Calculated properties

Q: What does PBEsol+DMFT give for PtPd3 (space group Cmmm)?
A: The maximum PM-phase persistent d-shell moment is 0.094 μB, the largest unscreened (instantaneous) d-shell local moment is 0.732 μB and the effective mass enhancement is 1.123.

Task: estimate the DFT (r2SCAN) result for 2H-silicon carbide (space group P63mc, no. 186) (under +1.2% shear between [11-20] and [1-100]) (remark: without LO-TO splitting).
Answer: top zone-centre optical mode 848 cm⁻¹
Measurements on unstrained SiC (3-layer polytype, F-43m) find a highest zone-centre phonon of 795 cm⁻¹ (Raman).

Task: estimate the DFT (PBEsol) result for tetragonal TiCoAuGa (space group I-4m2, no. 119) (4 GPa).
Answer: total magnetic moment per atom 0.25 μ_B/atom

Q: What does hybrid DFT (HSE06) give for hexagonal CsZnAs (space group P63/mmc, no. 194)?
A: The computed band-gap energy is 1.13 eV.